DFT (PBEsol) run on IrCu2Al3 in P4/mmm, neutral N interstitial, 24-atom cell finished: N(E) within ~0.4 eV of E_F = 0.284 states/eV per atom
DFT (PBEsol) run on ThCr2Si2-type ErFe2Ge2, (100) surface, film 5.9 angstroms in thickness (remark: doubtful) finished: work function φ = 3.95 eV
SevenNet-0 (machine-learned potential) run on β-SrGeP2O8, lead on the germanium site, substitution level 1/4 finished: substitutional energy = 2.70 eV
HSEsol run on Hf4AuGeN2 in P-6m2, (11-20) surface, film 8.0 angstroms in thickness finished: work function φ = 3.57 eV
TPSS run on barium magnesium yttrium oxide BaMgY2O5 in Immm finished: calculated minimum direct energy gap = 3.073 eV
DFT-LDA run on CaB2H8 in P4_2/m, yttrium on the calcium site, substitution level 1/4 (remark: doubtful: it includes the strain energy of another functional's geometry) finished: substitutional energy = 1.37 eV
PET-MAD-S 1.6 (machine-learned potential) run on tantalum gallium carbide Ta4GaC3 in P6_3/mmc finished: C44 = 141.8 GPa, ν_VRH = 0.284
DFT-LDA run on Ni-Ag-Cu-Al compound Ni2Ag2Cu2Al9 in P3m1 finished: N(E) within ~0.4 eV of E_F = 0.240 states/eV per atom
r²SCAN+D3(BJ) run on platinum ditelluride (PtTe2) in P6_3mc, 2D slab, 2-layer-thick film (remark: doubtful) finished: work function φ = 4.32 eV; vs measured: PtTe2 (1T, P-3m1): work function = 4.65 eV (single crystal, (001) face, ultraviolet photoelectron spectroscopy)
HSE06 hybrid DFT run on Tl4CdHgSi2Te8 in P-42m finished: mixing energy relative to Tl2HgSiTe4 and Tl2CdSiTe4 in the I-42m structure = 0.046 meV/atom
HSE06 hybrid DFT run on indium hafnium oxide In2HfO5, slab cut parallel to the (001) plane, about 11 Å thick, orientation given in the ordered crystal's axes, with gallium in place of the outermost indium finished: calculated bandgap = 3.79 eV
r2SCAN meta-GGA run on Ca-Pd-Au compound Ca5PdAu4 in P4/mmm, (110) surface, film 7.5 angstroms in thickness finished: average nearest-neighbor distance = 3.017 Å, slab thickness d between the centres of the outermost atoms = 5.077 Å, separation of the closest pair of atoms = 2.874 Å
HSE06 hybrid DFT run on YAgS2 in P3m1, (11-20) surface, 8.0 Å film finished: γ_surf = 0.57 J/m2
HSEsol run on D019 Fe3Ga in P6_3/mmc, (10-10) surface, film 4.4 angstroms in thickness finished: work function φ = 4.71 eV
r2SCAN meta-GGA run on Sc-Ru-Zn compound Sc2RuZn2 in I4/mmm, indium on the zinc site, substitution level 1/10 finished: a-axis lattice constant = 3.227 Å, unit-cell parameter c = 16.65 Å, ⟨d⟩ from the doped site to its 4 NNs = 2.775 Å, volume change per atom = 2.358 %
DFT-LDA run on Sr-Ni compound Sr2Ni3 in Cmce finished: ΔH_f = 0.00 eV/atom